Crystal  Space group  Method  Remark  Calculated band gap [eV]  experiment
Ba2Zn2(AsO4)2(TeO3)  P21/c  PBE0  -  5.97  -
Hg3Cd8ZrSe12  P1  HSE06  -  0.00  -
CaBi2Se4  R-3m  G0W0 with spin-orbit coupling  -  0.77  -
Bi4Te3S3  R3m  r²SCAN+rVV10  without spin-orbit coupling  0.53  Bi2Te1.5S1.5 (alloy, R-3m): band gap = 0.2 eV (ARPES at 10-80 K)